## Ta5Au in Cmmm
PET-MAD-S 1.6 (machine-learned potential) results
mean atomic volume: 17.8 A^3/atom

## In2GaAsP2 in I-4m2
LDA results
mean atomic volume: 23.9 A^3/atom

## NaZnP in P-6m2
PET-OMAD-S (machine-learned potential) results
remark: without LO-TO splitting
highest Γ-point phonon frequency: 346 cm-1

## Mo3SnS7Te in P3m1
r²SCAN+rVV10 results
density of electronic states g(E) within roughly 0.4 eV on either side of the Fermi level: 0.081 states/eV per atom

## Co3Rh in Pm-3m, in the Ir3Rh lattice
HSE06 results
remark: doubtful: the run may have ended in a false, metastable or unconverged electronic or spin state; without LO-TO splitting
highest Γ-point phonon frequency: 203 cm-1

## AuGaSeS in C2
HSE06 results
remark: doubtful: it includes the strain energy of another functional's geometry
mixing enthalpy with respect to I-42m AuGaSe2 and I-42m AuGaS2: -1.395 meV/atom

## Cd4SnSe5 in I4/mmm
TM results
density of electronic states g(E) within roughly 0.2 eV on either side of the Fermi level: 0.145 states/eV per atom

## RbFeIrAs2 in I-4m2
LDA results
net magnetization: 0.07 μB/atom

## Ba2SnGeO6 in P21
r2SCAN results
m_h* (harmonic average over directions): 3.584 m₀
highest Γ-point phonon frequency of the simulation cell: 794.7 cm-1
mixing enthalpy with respect to P212121 BaGeO3 and P212121 BaSnO3: 18.52 meV/atom

## Ga2AlN3 in Imm2, -1% biaxial strain in the (001) plane
r2SCAN results
mean atomic volume: 11.0 A^3/atom

## La2TeSeS in P2/m
r²SCAN+D3(BJ) results
highest Γ-point phonon frequency of the simulation cell: 219.0 cm-1
mixing enthalpy with respect to R-3m La2Te2S and R-3m La2Se2S: 1.795 meV/atom

## rhombohedral perovskite BiAlO3
PBEsol0 results
calculated E_g: 4.69 eV

## KNaAg2C4N4 in P2/m
PET-OMAD-S (machine-learned potential) results
arithmetic mean of the Voigt and Reuss shear moduli: 7.62 GPa
Young's modulus (Voigt–Reuss–Hill average): 19.90 GPa
highest Γ-point phonon frequency of the simulation cell: 2182 cm-1
mixing enthalpy with respect to R-3m NaAgC2N2 and R-3m KAgC2N2: 7.039 meV/atom
Poisson's ratio (Hill): 0.306
longitudinal sound velocity v_l (polycrystalline): 3.224 km/s

## In2Al5As4Bi3 in R3m, [1-100] axis strained uniaxially by -1.6%
PBEsol results
calculated E_g: 0.00 eV

## CuSiSO2 in Pmc21, under 1 GPa
r²SCAN+D3(BJ) results
mean atomic volume: 13.7 A^3/atom

## CdI2Cl in C2
LDA results
m_h* (harmonic average over directions): 0.735 m₀
arithmetic mean of the Voigt and Reuss shear moduli: 3.43 GPa
Young's modulus (Voigt–Reuss–Hill average): 9.38 GPa
highest Γ-point phonon frequency of the simulation cell: 239.7 cm-1
Poisson's ratio (Hill): 0.366
longitudinal sound velocity v_l (polycrystalline): 1.865 km/s

## Al5PSb4 in R3m
optB86b-vdW results
m_h* (harmonic average over directions): 0.201 m₀

## Hf2ZrRh in P4/mmm, -0.8% uniaxial strain along [110]
r2SCAN results
mean atomic volume: 19.7 A^3/atom

## Ba2AuAs in R-3m
HSE06 results
calculated direct band gap: 1.114 eV

## V2MoO8 in Cmm2, biaxially strained by +2% in the (001) plane
HSE12 results
calculated E_g: 2.41 eV

## Pd4CuGaAs in P4/mmm
HSE06 results
min. optical phonon freq. at Γ (imag. as negative): 86.91 cm-1

## TaW3 in Immm, +2% biaxial strain in the (001) plane
PET-OMAD-S (machine-learned potential) results
remark: without LO-TO splitting
highest Γ-point phonon frequency: 205 cm-1

## CdHgZn3S5 in R3m
r2SCAN results
effective mass of electrons: 0.16 m₀

## 3R-WS2, biaxially strained by +3% in the (0001) plane
rev-vdW-DF2 results
min. optical phonon freq. at Γ (imag. as negative): 281.8 cm-1
mean phonon thermal conductivity κ_ph at a temperature of 300 K: 91.30 W/(m K)
κ_L (⊥ c, 300 K): 135.1 W/(m K)
lattice thermal conductivity in the c direction at 300 K: 3.630 W/(m K)
average lattice thermal conductivity of the isotopically pure crystal at 300 K: 119.6 W/(m K)
experimental value: unstrained WS2 (P63/mmc): thermal conductivity = 53 W/(m K) (bilayer), thermal conductivity = 124 W/(m K) (in the basal plane, 295 K), thermal conductivity = 2.9 W/(m K) (along c, 295 K, frequency-domain thermoreflectance)

## NaCaAt3 in P63/mmc, under 3 GPa
r²SCAN+D3(BJ)-ATM results
min. optical phonon freq. at Γ (imag. as negative): -69.46 cm-1
mean high-frequency relative permittivity: 4.265
isotropically averaged refractive index n(λ → ∞): 2.065
birefringence Δn (n_e − n_o): -0.067

## Cd3SnSe4 in I-42m, [100] axis strained uniaxially by -2%
r²SCAN+D3(BJ) results
calculated E_g: 1.24 eV

## MgHfZrAg in P4mm
LDA results
mean atomic volume: 19.6 A^3/atom

## α-GeTe in R3m, at 2 GPa
PET-MAD-S 1.6 (machine-learned potential) results
mean phonon thermal conductivity κ_ph at a temperature of 300 K: 6.224 W/(m K)
κ_L (⊥ c, 300 K): 6.737 W/(m K)
lattice thermal conductivity in the c direction at 300 K: 5.198 W/(m K)
average lattice thermal conductivity of the isotopically pure crystal at 300 K: 6.484 W/(m K)
experimental value: GeTe (R3m) at ambient pressure: thermal conductivity = 2.04 W/(m K) (lattice part), thermal conductivity = 8 W/(m K) (300 K); GeTe (rhombohedral, R3m): thermal conductivity = 3.37 W/(m K) (polycrystal, 7.8e+20 carriers per cm³, 298 K, lattice part)

## Hf4NiAl in I422
PBEsol results
density of electronic states g(E) within roughly 0.2 eV on either side of the Fermi level: 1.131 states/eV per atom
arithmetic mean of the Voigt and Reuss shear moduli: 23.65 GPa
Young's modulus (Voigt–Reuss–Hill average): 66.83 GPa
C11: 173.6 GPa
C12: 106.3 GPa
C13: 106.8 GPa

## TiPt5P in P4/mmm
PET-OMat-S (machine-learned potential) results
remark: without LO-TO splitting
highest Γ-point phonon frequency: 325 cm-1

## Si3C in Pmn21, biaxially strained by -0.5% in the (100) plane
Tersoff (force field) results
E(ε) − E(0): 0.753 meV/atom
average in-plane stress (tensile positive): -1.691 GPa

## Cs2KRbPt2C4 in Cm
r2SCAN results
remark: doubtful
m_h* (harmonic average over directions): 0.374 m₀